DFT results

compound	symmetry	case	method	remark	workfunction [eV]	expt.
NiCoGe₂Si₂(112̄0)	R3m	5.8 Å film	GGA-PBEsol	-	4.82	-
L21 InCu₂Sc(110)	-	4.5 Å film	GGA-PBEsol	-	4.03	-
B2 FeCo(110)	-	4.0 Å film	GGA-PBEsol	-	4.88	-
3R-niobium diselenide	-	ultrathin sheet, 1 layer	LDA	-	5.78	NbSe2 (P63/mmc): work function = 5.9 eV
CuCo₃(100)	I4/mmm	7.0 Å film	GGA-PBEsol	-	4.81	-
Zn₂NCl	R3m	ultrathin sheet, 3 layers	optB88-vdW	doubtful	3.62	-
CoWP	Pnma	(001) surface, 13.4 Å film	GGA-PBEsol	-	4.41	-
HfZrSe2Te2	Pm	sheet, 1 layer	PBE+D3(BJ)	-	4.76	-
AlNiMn(112̄0)	P6₃/mmc	4.1 Å film	GGA-PBE	-	4.64	-
ordered NbS₀.₅Te₁.₅	-	ultrathin sheet	r²SCAN+rVV10	doubtful	5.14	-
Zr₂HfCN₂(110)	I4mm	9.2 Å film	GGA-PBE	-	2.59	-
Al₅GaAs₆(100)	C2/m	13.4 Å film	r²SCAN	-	4.85	-
WGeSi(100)	Cmmm	7.0 Å film	GGA-PBE	-	4.37	-
tantalum nitride	-	slab cut parallel to the (112̄0) plane, about 7 Å thick, with W for the outermost Ta	HSE	doubtful: this k-mesh is coarse for a metal	4.92	-
yttrium monochloride	R3̄m	ultrathin sheet, 2 layers	GGA-PBE	-	4.75	-
SnZrSe₄	P2/m	ultrathin sheet, 3 layers	r²SCAN	-	6.10	-
AgPdRb₂F₆(100)	I4/mmm	9.2 Å film	GGA-PBEsol	-	5.33	-
L10 ZnPd(101)	-	17.7 Å film	LDA	-	5.03	-
Ta₃CN₂(010)	Cm	4.4 Å film	GGA-PBEsol	-	4.23	-
Mn₂WB₄(010)	Immm	7.7 Å film	GGA-PBEsol	-	5.08	-
dicalcium nitride(112̄0)	R3̄m	3.6 Å film	r²SCAN	doubtful	2.04	Ca2N (R-3m): work function = 2.6 eV (photoemission)
Ag₃Au(0001)	P6₃/mmc	4.7 Å film	LDA	-	5.11	-
TaNb2P3	P-6m2	(11-20) surface, 5.0 Å film	GGA-PBE	-	4.38	-
CuCo₂(001)	C2/m	11.3 Å film	RPBE	-	4.31	-
SnTiSe₄	P2/m	ultrathin sheet, 2 layers	vdW-DF2	-	6.11	-
NiCoSi₂(010)	Pmn2₁	15.4 Å film	GGA-PBEsol	-	4.96	-
CuSnO2	P4mm	sheet, 2 layers	PBE+U	doubtful	5.22	-
SnTiS₄	C2/m	ultrathin sheet, 1 layer	GGA-PBE	-	6.28	-
Ni₄Co(001)	C2/m	10.5 Å film	r²SCAN	-	4.57	-
PdAg₂O₂(010)	Immm	6.8 Å film	GGA-PBEsol	-	4.90	-
Ni2AlAs	Pmc21	(010) surface, 5.6 Å film	GGA-PBE	-	4.61	-
ReWS₄	C2/m	ultrathin sheet, 1 layer	r²SCAN+D3(BJ)	-	4.38	-